Computed values

Compound	Space group	System	Method	Remark	Result	experiment
Co$_{4}$Fe$_{5}$ (109)	#139	-	DFT (r2SCAN)	-	work function 4.92 eV	-
YSbO$_{4}$	#14	-	DFT (r2SCAN)	-	density 5.97 g/cm³; energy above competing phases 60 meV/atom; cohesive energy 5.54 eV/atom	-
BiNaGeTe$_{3}$ (10$\bar{1}$2)	#156	-	r2SCAN+rVV10	-	surface energy 0.34 J/m²	-
GaGeO$_{3}$	#162	temperature: 300	hybrid DFT (HSE06)	-	lattice thermal conductivity along c at 300 K by the Boltzmann equation in HSE06 20.26 W/(m K)	-
gudmundite (FeSbS)	-	-	Boltzmann equation in r2SCAN+rVV10	-	share of the lattice thermal conductivity that is tunnelling between modes at 300 K by the Boltzmann equation in r2SCAN 0.54 %; ratio of the best direction's lattice thermal conductivity to the worst's at 300 K by the Boltzmann equation in r2SCAN 1.21; lattice thermal conductivity in its worst direction at 300 K by the Boltzmann equation in r2SCAN 16.81 W/(m K); mean width of the phonons, as a share of their frequency, at 300 K by the Boltzmann equation in r2SCAN 0.40 %; mean lattice thermal conductivity at 300 K by the Boltzmann equation in r2SCAN 18.09 W/(m K)	-
V$_{3}$YO$_{9}$	#11	-	hybrid DFT (HSE06)	-	calculated band gap 4.15 eV	-
AuCuTeSe$_{3}$	#11	-	DFT (r2SCAN)	without scattering by electrons	lattice thermal conductivity along a at 300 K by the Boltzmann equation in r2SCAN 1.53 W/(m K); lattice thermal conductivity along b at 300 K by the Boltzmann equation in r2SCAN 3.55 W/(m K); lattice thermal conductivity along c at 300 K by the Boltzmann equation in r2SCAN 3.96 W/(m K); mean lattice thermal conductivity with one isotope of each element at 300 K by the Boltzmann equation in r2SCAN 3.10 W/(m K); lattice thermal conductivity in its best direction at 300 K by the Boltzmann equation in r2SCAN 4.23 W/(m K)	-
ThCr2Si2-type Co$_{2}$LaSi$_{2}$	#139	-	DFT (r2SCAN)	-	volume 16.2 Å³ per atom	volume = 16.27 Å³/atom (diffraction)
Gd$_{2}$BaS$_{4}$	#62	-	DFT (r2SCAN)	the magnetic order is undecided	largest atomic moment 6.96 μB; magnetisation 0.00 T; lead of parallel spins over the best other order -1 meV per magnetic atom	-
Fe$_{5}$YB$_{2}$	#71	-	DFT (r2SCAN)	-	shear modulus 102 GPa; Young's modulus 256 GPa	-
ZnInAsTe	R3m	-	DFT (r2SCAN)	-	electron-phonon coupling λ with 0.1 holes per atom in r2SCAN 0.27; logarithmic mean energy of the phonons that couple with 0.1 holes per atom in r2SCAN 10.0 meV; superconducting temperature by anisotropic theory with 0.1 holes per atom in r2SCAN 0.0 K; superconducting temperature with 0.1 holes per atom in r2SCAN 0.0 K	-
monoclinic Y2O3	C2/m	-	Boltzmann equation in r2SCAN	-	share of the lattice thermal conductivity that is tunnelling between modes at 300 K by the Boltzmann equation in r2SCAN 12.61 %; ratio of the best direction's lattice thermal conductivity to the worst's at 300 K by the Boltzmann equation in r2SCAN 1.35; lattice thermal conductivity in its worst direction at 300 K by the Boltzmann equation in r2SCAN 3.99 W/(m K); mean width of the phonons, as a share of their frequency, at 300 K by the Boltzmann equation in r2SCAN 3.55 %; mean lattice thermal conductivity at 300 K by the Boltzmann equation in r2SCAN 4.60 W/(m K); mean lattice thermal conductivity in r2SCAN at 300 K in grains of 20 nm 2.39 W/(m K)	Y2O3 (Ia-3): thermal conductivity = 12.8 W/(m K) (295 K)
WTaAgO$_{6}$	#146	-	r2SCAN+rVV10	-	bulk modulus 144 GPa	-
CaCrO4	I41/amd	-	Boltzmann equation in r2SCAN	-	share of the lattice thermal conductivity that is tunnelling between modes at 300 K by the Boltzmann equation in r2SCAN 7.08 %; mean width of the phonons, as a share of their frequency, at 300 K by the Boltzmann equation in r2SCAN 2.86 %	-
Mg3(BO3)F3	P63/m	-	DFT (r2SCAN)	-	bulk modulus 117 GPa	-
2H-tantalum disulfide	-	-	optB86b-vdW	-	density 7.09 g/cm³; energy above competing phases -8 meV/atom; states at Fermi level 0.79 per eV per atom	density = 6.86 g/cm³ (hexagonal)
Cu$_{3}$La$_{4}$O$_{4}$S$_{4}$	#121	-	DFT (r2SCAN)	-	density 5.84 g/cm³; energy above competing phases 11 meV/atom; cohesive energy 5.76 eV/atom; states at Fermi level 0.42 per eV per atom	-
HfZr4C4	I4/m	(310) surface	DFT (r2SCAN)	-	work function 3.39 eV	-
Zn$_{2}$P$_{2}$S$_{6}$ (zinc phosphorus trisulfide)	#12	-	r2SCAN+rVV10	-	magnetic moment 0.00 μB per atom	-
VTi$_{2}$C$_{3}$	#71	-	DFT (r2SCAN)	-	calculated band gap 0.00 eV	-
Cd$_{2}$HgMgS$_{4}$	#121	-	DFT (r2SCAN)	-	formation energy -0.86 eV per atom	-
Fe2P-type Pd$_{2}$Ge	-	-	DFT-PBEsol	-	volume 14.7 Å³ per atom	-
Ga$_{3}$Co$_{4}$Ge	#229	-	r2SCAN, for the best-conducting or the mean polarisation	above a zero of ε1 at 1.37 eV that is too damped to count	energy of the lowest plasmon for the best-conducting or the mean polarisation 19.86 eV	-
AuMg$_{11}$Ba (111)	#12	-	DFT (r2SCAN)	-	surface energy 0.72 J/m²	-